Sb6O7(SO4)2 (Ccc2): theory against experiment

Volume
- calculated, r²SCAN: 14.81 Å³/atom
- experiment: 14.67 Å³/atom (diffraction)